According to GGA-PBEsol, MnFeSb in P-62m, No. 189 has a density of states within about 0.4 eV of the Fermi level of 0.766 states/eV per atom, a spin polarisation near the Fermi level of -46.91 % and a largest spin moment on one atom of 3.056 μB.
According to r²SCAN, a (100) slab of Ni2Cu5 in C2/m, No. 12 (4.1 Å thin film) has a work function of 4.5 eV.
At the optB88-vdW level, a two-dimensional (2D) nanosheet of MnBi2Te4 in R-3m, No. 166 (thickness of 2 layers) shows an electron affinity of 4.2 eV.
According to r²SCAN, a (10-11) slab of ilmenite-type NaNbO3 in R-3, No. 148 (13.4 Å thin film) has an electron affinity of 2.6 eV.
According to MACE-MPA-0 (machine-learned potential), a neutral magnesium antisite on the zinc site (MgZn) (site 2 of 2) in MgCdZn4O6 in P2/m, No. 10 (supercell size: 24 atoms, reference: pure elements) has a formation energy of -2.8 eV.
At the DFT-LDA level, In4CN3 in Pm-3m, No. 221 shows a density of states within about 0.4 eV of the Fermi level of 0.314 states/eV per atom.
According to DFT-LDA, Mg6SeTe5 in P-3m1 (remark: doubtful: it includes the strain energy of another functional's geometry) has a formation energy of -0.9 eV/atom.
According to RPBE, a (11-20) slab of Al2O3 in R-3, No. 148 (4.8 Å thin film) has an electron affinity of 3.2 eV. In experiments on Al2O3 (phase not stated), the electron affinity is 1.92 eV.
At the r²SCAN level, AuGa2 in Fm-3m, No. 225 shows a density of states within about 0.2 eV of the Fermi level of 0.288 states/eV per atom and a mean Fermi velocity of 11.61 10⁵ m/s.
According to MACE-MPA-0+D3(BJ) (machine-learned potential), GaIn3O6 in R3 has a formation energy of -1.9 eV/atom.
At the HSE level, a two-dimensional (2D) nanosheet of ZnI2 shows an electron affinity of 2.9 eV.
According to r²SCAN, LaIn6 in P4/nbm, No. 125 has a density of states within about 0.4 eV of the Fermi level of 0.235 states/eV per atom.
According to GGA-PBEsol, a neutral missing silicon atom (VSi) (site 8 of 8) in GeSi2 in Cm, No. 8 (in the germanium-rich limit, using a cell of 36 atoms) (remark: doubtful) has a formation energy of 2.7 eV.
At the GGA-PBE level, a (110) slab of Fe3Ni2 in I4/mmm, No. 139 (3.5 Å thin film) shows a density of states within about 0.2 eV of the Fermi level of 1.081 states/eV per atom, a spin polarisation near the Fermi level of -68.05 % and a largest spin moment on one atom of 2.929 μB.
At the GGA-PBEsol level, a (100) slab of orthorhombic NiSi in Pnma, No. 62 (5.1 Å thin film) shows a density of states within about 0.2 eV of the Fermi level of 0.763 states/eV per atom.
According to GGA-PBEsol, Hg2Ba4CoCuO8 in I4/mmm, No. 139 has a calculated band gap of 0.0 eV.
According to MS2, a (110) slab of tetragonal SiS2 in I-42d, No. 122 (7.6 Å thin film) has an electron affinity of 4.3 eV.
At the EAM (force field) level, Co3NiPd4 in R-3m, No. 166 shows an elastic Debye temperature of 340.1 K.
At the GGA-PBE level, Na3Cl2Br in P-6m2 shows a lattice constant a of 4.012 Å and a lattice constant c of 10.65 Å.
According to HSE06@PBE, a (11-20) slab of ordered Ga0.25Al0.75N in P3m1, No. 156 (4.7 Å thin film) has a calculated smallest direct gap of 3.044 eV. When Ga0.25Al0.75N (alloy, wurtzite, P63mc) is measured, the band gap is 5.25 eV (film, 300 K, deep-UV photoluminescence).
At the GGA-PBE level, a (010) slab of CuIn2 in C2/m, No. 12 (3.5 Å thin film) shows a calculated band gap of 0.0 eV.
According to PET-OMat-S (machine-learned potential), NaI in F-43m has a shear modulus (Hill average) of 1.80 GPa, a Young's modulus (Hill average) of 5.10 GPa, an elastic constant C11 of 11.98 GPa, an elastic constant C12 of 10.22 GPa and an elastic constant C44 of 2.88 GPa. Experimentally, NaI (Fm-3m) has a shear modulus of 8.4 GPa. Experimentally, NaI (NaCl structure, Fm-3m) has a Young's modulus of 21.85 GPa (polycrystal, 298 K, Voigt-Reuss-Hill average of single-crystal constants, from single-crystal elastic constants).
According to BLYP, a (110) slab of zinc-blende InN (14.1 Å thin film) has an electron affinity of 4.6 eV. As measured, InN (P63mc) has an electron affinity of 5.8 eV (approximate).
According to SevenNet-0 (machine-learned potential), hydrogen incorporated on the oxygen sublattice (HO) (site 3 of 6) in ordered Ta1.5Nb0.5O5 in Amm2, No. 38 (1-in-20 replacement) has a substitution energy of 4.1 eV.
According to PBEsol+D3(BJ), Cd substituting for In in InAlO3 in R3c (1 in 8) (remark: doubtful: the moment doesn't fit the electron count, so bands are partly filled on this k-mesh) has a net spin moment of the cell of 0.795 μB and a largest spin moment on one atom of 0.064 μB.
At the revPBE level, a neutral Co vacancy in Co in Fm-3m (27-atom cell, from the pure elements) (remark: doubtful: it includes the strain energy of another functional's geometry) shows a formation energy of 1.8 eV. Experiment gives Co (fcc, Fm-3m) a vacancy formation energy of 1.25 eV (polycrystal, 833 to 1333 K, inferred from quenched-in internal friction, attribution to single vacancies uncertain, quenching).
According to GGA-PBEsol, CsNa4Ba in P-6m2 has a density of 2.111 g/cm³, a mean distance to the nearest neighbour of 3.859 Å, a lattice constant a of 7.413 Å, a lattice constant c of 11.97 Å and a mean distance from Cs to its 16 nearest neighbours of 4.386 Å.
At the PBEsol+D3(BJ) level, a (100) slab of Ga2S2Se in Imm2, No. 44 (3.7 Å thin film) (remark: doubtful: it includes the strain energy of another functional's geometry) shows a surface energy of 0.5 J/m2.
At the PET-MAD-S 1.6+D3(BJ) (machine-learned potential) level, a sheet of In2SeS in P3m1 (2 layers) shows a cleavage energy of 0.3 J/m2.
According to HSEsol, a neutral missing germanium atom (VGe) (site 1 of 2) in a sheet of GeAsSe (supercell of 24 atoms) has a calculated widest gap near the Fermi level of 1.394 eV and a calculated gap between filled and empty levels of 1.394 eV.
According to MACE-MPA-0+D3(BJ) (machine-learned potential), α-quartz GeO2 in P3221, No. 154 has a volume of 14 Å³/atom. In the lab, it shows a volume of 13.54 Å³/atom (298 K, diffraction).
According to GGA-PBE, a (110) slab of Mn in Fm-3m, No. 225 (12.4 Å thin film) (remark: doubtful) has a work function of 4.4 eV. Measurements on Mn (I-43m) find a work function of 3.83 eV (average of many determinations).